At the DFT-PBE level, a (001)-oriented surface of YSc2N3 in Cmcm (d_slab = 9.3 Å) shows a theoretical minimum vertical band gap of 0.311 eV.

According to PBE+D3(BJ), WS2 in P6_3/mmc has a theoretical minimum vertical band gap of 1.835 eV. Experiment gives WS2 (P63/mmc) a smallest direct gap of 1.97 eV (spectroscopic ellipsometry).

At the DFT (LDA) level, a (10-10)-oriented surface of MgSn2Br6 in P-31m (d_slab = 12.2 Å) shows a theoretical minimum vertical band gap of 2.004 eV.

According to revTPSS, ordered CdS0.5Se0.5 in P3m1 has a theoretical minimum vertical band gap of 0.857 eV.

At the DFT-HSE06 level, the (11-20) surface of InAlPAs in R3m (6.1 Å film) shows a theoretical minimum vertical band gap of 1.060 eV.

At the RPBE level, a film, in (100) orientation, of Al2O3 (around 12 angstroms thick, outermost aluminum swapped out for gallium) shows a theoretical minimum vertical band gap of 3.957 eV.

According to HSE06@PBE, a (110)-oriented surface of HP3-SiS2 (d_slab = 8.0 Å) has a theoretical minimum vertical band gap of 3.487 eV.

At the DFT-HSE06 level, the (11-20) surface of NaBiSeTe in R3m (6.5 Å film) shows a theoretical minimum vertical band gap of 1.229 eV.

According to WC, a (10-10)-oriented surface of 2H-Ge (13.9-Å-thick slab passivated with hydrogen) has a theoretical minimum vertical band gap of 0.644 eV.

At the PBE0@PBE level, a sheet of Sn2NBr in Pmn21 (1 layer) shows a theoretical minimum vertical band gap of 1.642 eV.

At the HSE06@PBE level, MoSSe in P63mc shows a theoretical minimum vertical band gap of 2.214 eV.

At the HSE06@PBE level, a sheet of AuHO2 in Pmn21 (3 layers) shows a theoretical minimum vertical band gap of 3.079 eV.

According to PBE+D3(BJ), a free-standing 2D crystal of ordered In0.5Ga0.5S0.5Se0.5 in R3m (thickness of 2 layers) has a theoretical minimum vertical band gap of 1.224 eV.

According to HSE03, In3GaSe4 in Pm has a theoretical minimum vertical band gap of 0.891 eV.

According to DFT-HSE06, a (10-10)-oriented surface of wurtzite InN in P6_3mc (d_slab = 9.1 Å) has a theoretical minimum vertical band gap of 1.039 eV. When bulk InN (wurtzite, P63mc) is measured, the band gap is 0.67 eV (300 K).

According to PBE0@PBE, a (11-20)-oriented surface of ordered Sn0.5Si0.5C in P3m1 (d_slab = 6.7 Å) has a theoretical minimum vertical band gap of 2.204 eV.

At the AM05 level, ordered AlP0.5As0.5 in R3m shows a theoretical minimum vertical band gap of 2.156 eV.

At the DFT-HSE06 level, the (100) surface of Pb3SSeTe in I4mm (4.4 Å film) shows a theoretical minimum vertical band gap of 1.982 eV.

At the PW91 level, a (11-20)-oriented surface of InGaBP3 in P3m1 (d_slab = 3.7 Å) shows a theoretical minimum vertical band gap of 1.679 eV.

At the PBE0@PBE level, CuPt-ordered GaP0.5As0.5 shows a theoretical minimum vertical band gap of 2.475 eV. When GaP0.5As0.5 (alloy, F-43m) is measured, the smallest direct gap is 2.04 eV (polycrystal, 1e+17 carriers per cm³, 300 K, electroreflectance).

According to r2SCAN0, the (11-20) surface of Pb4S2SeTe in R3m (8.8 Å film) has a theoretical minimum vertical band gap of 2.727 eV.

At the HSE03 level, a (100)-oriented surface of Li3AgCl3Br in I4mm (d_slab = 7.8 Å) shows a theoretical minimum vertical band gap of 4.639 eV.

According to HSE06@PBE, PbO in P4/nmm has a theoretical minimum vertical band gap of 3.256 eV. Measurements on PbO (P4/nmm) find a smallest direct gap of 2.84 eV (300 K, optical absorption).

At the DFT-HSE06 level, a (10-10) film of ZnS (about 10 Å thick, with Te for the outermost S) shows a theoretical minimum vertical band gap of 1.772 eV.